First-principles data

sX-LDA predicts that Cu2CoCrO4 [C2/m] has a computed widest gap near the Fermi level of 3.434 eV, a computed gap between filled and empty levels of 3.434 eV and a largest spin moment on one atom of 3.080 μB.
HSE06 hybrid DFT gives La<sub>Y</sub> in y-yttrium pyrosilicate (substitution level 1/8) a computed widest gap near the Fermi level of 7.040 eV and a computed gap between filled and empty levels of 7.040 eV.
HSE06 hybrid DFT gives Cl<sub>S</sub> (site 2 of 2) in Cd<sub>4</sub>S<sub>3</sub>Se [C2/m] (substitution level 1/12) a computed widest gap near the Fermi level of 0.772 eV and a computed gap between filled and empty levels of 0.000 eV.
r2SCAN meta-GGA gives Pb<sub>In</sub> in indium monoxide [I4/mmm] (5.56% Pb substitution) a computed widest gap near the Fermi level of 0.641 eV and a computed gap between filled and empty levels of 0.000 eV.
HSE06+D3(BJ) predicts that mercury(II) oxide [C2/c] has a computed widest gap near the Fermi level of 2.546 eV and a computed gap between filled and empty levels of 2.546 eV. Measurements on HgO (montroydite, Pnma) find a band gap of 1.9 eV.
B3LYP gives GeNO<sub>2</sub> [Pm] a computed widest gap near the Fermi level of 5.138 eV and a computed gap between filled and empty levels of 5.138 eV.
DFT (PBEsol) predicts that V<sub>N</sub><sup>0</sup> (next to 2 Al) in Al<sub>3</sub>In<sub>2</sub>N<sub>5</sub> [C2] (30-atom host supercell) has a computed widest gap near the Fermi level of 2.004 eV and a computed gap between filled and empty levels of 0.000 eV.
rMGGAC predicts that Au<sub>Zn</sub> (site 1 of 2) in zinc silicate-I (substitution level 1/12) has a computed widest gap near the Fermi level of 2.124 eV and a computed gap between filled and empty levels of 0.809 eV. Experimentally, undoped Zn2SiO4 (willemite, R-3) has a band gap of 5.4 eV.
r2SCAN meta-GGA gives a neutral Al vacancy (site 2 of 2) in BaAl4O7 [C2/c] (48-atom cell) a computed widest gap near the Fermi level of 3.477 eV and a computed gap between filled and empty levels of 0.466 eV.
GW (G0W0@r²SCAN) predicts that Ru<sub>V</sub> in high-pressure delta-vanadium(V) oxide (substitution level 1/8) has a computed widest gap near the Fermi level of 1.407 eV and a computed gap between filled and empty levels of 1.407 eV. In the lab, undoped V2O5 (Pmmn) shows a band gap of 2.06 eV (powder, diffuse reflectance).
HSE06+D3(BJ) predicts that Pb<sub>Bi</sub> (site 3 of 3) in Bi<sub>3</sub>ScSb<sub>2</sub>Te<sub>9</sub> [P3m1] (substitution level 1/9) has a computed widest gap near the Fermi level of 0.421 eV and a computed gap between filled and empty levels of 0.000 eV.
HSE06 hybrid DFT gives H<sub>O</sub> (site 1 of 6) in NbTaO<sub>5</sub> [C2] (substitution level 1/20) a computed widest gap near the Fermi level of 3.072 eV, a computed gap between filled and empty levels of 0.841 eV and a net spin moment of the cell of 1 μB.
DFT (PBEsol) predicts that N substituting for O in KPtO6I [P312] (1 in 18) has a computed widest gap near the Fermi level of 0.935 eV and a computed gap between filled and empty levels of 0.935 eV.
HSE06 hybrid DFT predicts that Mo substituting for Ge in Ge2As2Te5 [P-3m1] (1 in 8) (remark: doubtful: the moment doesn't fit the electron count, so bands are partly filled on this k-mesh) has a computed widest gap near the Fermi level of 0.400 eV, a computed gap between filled and empty levels of 0.000 eV, a net spin moment of the cell of 3 μB and a largest spin moment on one atom of 2.428 μB.
PBEsol+D3(BJ) predicts that Zn<sub>5</sub>CdS<sub>3</sub>Se<sub>3</sub> [Cm] has a computed widest gap near the Fermi level of 1.551 eV and a computed gap between filled and empty levels of 1.551 eV.
vdW-DF2 predicts that chalcopyrite CdGeAs2 [I-42d] (remark: doubtful: the k-points may have missed a band edge, or a crossing of bands) has a computed widest gap near the Fermi level of 0.230 eV and a computed gap between filled and empty levels of 0.230 eV. In experiments on it, the band gap is 0.54 eV (chalcopyrite).